According to TM, orthorhombic C4 Ge1 Si6 Sn5 [#42] (remark: doubtful: it includes the strain energy of another functional's geometry) has a formation energy of 0.53 eV/atom.
At the r2SCAN+D3(BJ)-ATM level, thenardite-type cadmium orthosilicate shows a computed smallest direct gap of 2.301 eV.
According to r2SCAN, Sb substituting for Sn (Sb_Sn) (site 1 of 2) in orthorhombic O8 Si1 Sn3 [#71] (1 in 9) has a lattice constant a of 6.165 Å, a lattice constant b of 6.559 Å, a lattice constant c of 6.580 Å, a mean distance from the doped site to its 6 nearest neighbours of 2.066 Å and a change in volume per atom of 1.088 %.
At the r2SCAN+D3(BJ) level, the (100) monoclinic Mg3 Pt7 surface [#12] (20.8 Å film) shows a work function of 4.12 eV.
At the r2SCAN+D3(BJ) level, Cu substituting for Mo (Cu_Mo) in trigonal zirconium molybdate (ZrMo2O8) [#164] (25% Cu) shows a net spin moment of the cell of 5.001 μB and a largest spin moment on one atom of 1.200 μB.
At the r2SCAN level, post-perovskite magnesium metagermanate shows a volume of 9.1 Å³/atom. Measurements on MgGeO3 (C2/c) find a volume of 10.88 Å³/atom (293 K, diffraction).
At the PBEsol level, a neutral Hf vacancy in Hf2NiAl3 [R-3m] (24-atom cell, from the pure elements) shows a formation energy of 2.72 eV.
According to PBEsol, a (100) thin film of K1 Li1 S1 (about 13 Å thick) has an electron affinity of 1.55 eV.
At the HSE06 level, Ni substituting for Nb (Ni_Nb) in monoclinic Ba2 La1 Nb1 O6 [#12] (1 in 4) shows a computed widest gap near the Fermi level of 1.976 eV, a computed gap between filled and empty levels of 0.516 eV, a net spin moment of the cell of 1 μB and a largest spin moment on one atom of 0.348 μB.
According to r2SCAN, La substituting for Y (La_Y) (3-fold site) in rhombohedral P1 Te1 Y2 [#160] (1 in 14) has a lattice constant a of 4.100 Å, a lattice constant c of 21.81 Å, a mean distance from the doped site to its 3 nearest neighbours of 2.885 Å and a change in volume per atom of 1.450 %.
According to mBEEF, a nanosheet of trigonal Br6 Li2 Pt1 [#162] (1 layer) (remark: doubtful: it includes the strain energy of another functional's geometry) has a formation energy of -1.06 eV/atom.
At the r2SCAN-L level, a neutral Pt vacancy (next to 2 Pd, 8 Pt and 2 Ru) in RuPt6Pd [P4/mmm] (32-atom cell) shows a density of states within about 0.4 eV of the Fermi level of 1.389 states/eV per atom.
At the PBEsol level, cubic Fe13 Ge3 [#221] shows a density of states within about 0.4 eV of the Fermi level of 0.971 states/eV per atom, a spin polarisation near the Fermi level of -3.77 % and a largest spin moment on one atom of 2.431 μB.
According to r2SCAN, cubic copper thiophosphate (Cu3PS4) [#215] has a lattice constant a of 5.160 Å.
According to r2SCAN, the (110) cubic Ca1 Ge1 Sr1 surface [#216] (7.8 Å film) has an ionization potential of 3.18 eV.
At the HSE06 level, hexagonal Mo1 Ni5 [#189] shows a density of states within about 0.2 eV of the Fermi level of 0.643 states/eV per atom.
According to HSEsol, the (10-10) hexagonal Al3 Cu2 Ni1 Y3 surface [#189] (6.0 Å film) has a work function of 2.78 eV.
According to HSE06, rhombohedral Fe1 Ni1 Pd1 Pt1 [#160] has a computed band gap of 0.00 eV.
At the r2SCAN level, the (101) tetragonal Mo2 Rh1 V3 surface [#123] (8.6 Å film) shows a work function of 3.65 eV.
At the r2SCAN+rVV10 level, Y substituting for Zr in ZrS2 [P63mc] (1 in 8) (remark: doubtful) shows a substitution energy of 0.60 eV.
According to r2SCAN, a (110) thin film of As1 Co1 V1 (about 8 Å thick (on the ordered crystal's own axes)) (remark: doubtful) has an ionization potential of 4.73 eV.
According to r2SCAN, a neutral P-on-Al antisite (next to 1 P and 3 Sb) in Al5P2AsSb2 [Cm] (30-atom cell, from the pure elements) has a formation energy of 2.21 eV.
At the MS0 level, As substituting for Sc (As_Sc) in thortveitite (scandium disilicate) [#12] (1 in 8) shows a computed widest gap near the Fermi level of 4.323 eV and a computed gap between filled and empty levels of 4.323 eV.
At the PBEsol+SOC level, inverse Heusler Fe2CoAl shows a magnetic moment of 1.21 μB/atom.
At the r2SCAN level, the (10-10) surface of Sc3IrGa5 [P-62m] (5.7 Å film) shows a density of states within about 0.2 eV of the Fermi level of 0.941 states/eV per atom.
According to r2SCAN+rVV10, neutral N at an interstitial site (N_i) in tetragonal Co1 Ni2 Pt1 [#119] (32-atom cell) has a density of states within about 0.4 eV of the Fermi level of 0.936 states/eV per atom, a spin polarisation near the Fermi level of -65.40 % and a largest spin moment on one atom of 2.100 μB.
At the DD-RSH-CAM level, Cl substituting for Se (Cl_Se) (site 1 of 4) in trigonal Ga3 In3 S2 Se4 [#156] (1 in 12) (remark: doubtful) shows a computed widest gap near the Fermi level of 1.095 eV, a net spin moment of the cell of 0.500 μB and a largest spin moment on one atom of 0.017 μB.
At the r2SCAN level, Sc3CoIn3Ge2 [P31m] shows a density of states within about 0.4 eV of the Fermi level of 0.414 states/eV per atom.
According to PET-OMat-S (machine-learned potential), the (10-11) rhombohedral Ag7 Cu2 surface [#148] (8.3 Å film) has a surface energy of 0.92 J/m2.
At the rVV10 level, a nanosheet of monoclinic Hf1 Se8 Ti2 V1 [#10] (1 layer) shows a formation energy of -0.89 eV/atom.
At the HSE06 level, the (100) B19 TiAu martensite surface (4.6 Å film) shows a computed band gap of 0.00 eV.
According to r2SCAN, a neutral Ag vacancy defect (v_Ag) in monoclinic Ag1 Pt2 Se4 [#10] (28-atom cell) (remark: doubtful: the moment doesn't fit the electron count, so bands are partly filled on this k-mesh) has a computed widest gap near the Fermi level of 0.219 eV and a computed gap between filled and empty levels of 0.000 eV.